Simulation summary

According to r2SCAN+D4, BiSb3SeTe5 [R3m] (-3% uniaxial strain along [1-100]) (remark: doubtful: the gap is so narrow that the bands may be crossed or inverted) has a calculated energy band gap of 0.11 eV.
According to PBE+D3(BJ), ordered W0.5Mo0.5SSe [Pm, no. 6] (-1% (001) biaxial strain) has a harmonic average of the effective mass of holes over crystal directions of 0.892 m0, a strain energy Es of 3.188 meV/atom and an avg. in-plane stress (+ = tension) of -2.639 GPa.
According to optB88-vdW, SnHfO3 (tin hafnium oxide) [R-3, no. 148] has a harmonic average of the effective mass of holes over crystal directions of 0.608 m0.
According to r2SCAN+rVV10, Pb3ZrTi2O9 (lead zirconium titanium oxide) [Cmm2, no. 35] (applied [010]–[100] shear of +6.75%) (remark: doubtful) has an effective mass of electrons of 1.26 m0.
According to PBE, Na3VO4 [I-42m] (+1.6% biaxial strain in the (001) plane) (remark: without LO-TO splitting) has a maximum zone-center phonon frequency (no LO-TO splitting) of 800 1/cm.
At the GFN1-xTB (tight binding) level, a two-dimensional structure of WNbSe3S shows a DOS within ~0.2 eV of EF of 0.711 states/eV per atom.
According to PBEsol, PbMgS2 (lead magnesium sulfide) [P3m1, no. 156] has a D_calc of 5.713 g/cm^3, a nearest-neighbor distance averaged over all atoms of 2.732 Å, a cell length a of 3.896 Å, a unit cell dimension c of 19.61 Å and an average distance from the Mg site to its 6 nearest neighbors of 2.653 Å.
In experiments on CaTiO3 (Pnma), the volume is 11.17 Å³/atom (diffraction). According to PBEsol, cubic calcium titanate [Pm-3m, no. 221] has a V/N of 11.3 Å³/atom.
At the PET-MAD-S 1.6 (machine-learned potential) level, TaNbN2 [Pmm2] shows a V/N of 10.8 Å³/atom.
At the HSE06@PBE level, Al3In2NP4 [Cm, no. 8] (+1% (010) biaxial strain) shows a calculated Eg^dir of 1.312 eV.
According to PBEsol, ordered Zr0.5Hf0.5Si0.5Ge0.5 [Pmm2, no. 25] has a DOS within ~0.2 eV of EF of 0.396 states/eV per atom.
According to GFN1-xTB (tight binding), VTiCN [R3m] (+2% uniaxial strain along [1-100]) has a V/N of 8.8 Å³/atom.
According to PBEsol, fluorite-type CuAl2 [Fm-3m, no. 225] (+3% (001) biaxial strain) (remark: without LO-TO splitting) has a maximum zone-center phonon frequency (no LO-TO splitting) of 310 1/cm.
According to SevenNet-0 (machine-learned potential), ZnMgNF [P-6m2, no. 187] has an elastic constant C44 of 47.48 GPa.
According to PBE, NaPb3 [Pm-3m] has a DOS within ~0.2 eV of EF of 0.503 states/eV per atom.
At the PET-OMAD-S (machine-learned potential) level, Hg-1223 (Cu3Ca2Ba2HgO8) (+0.5% (001) biaxial strain) shows a V/N of 14.7 Å³/atom.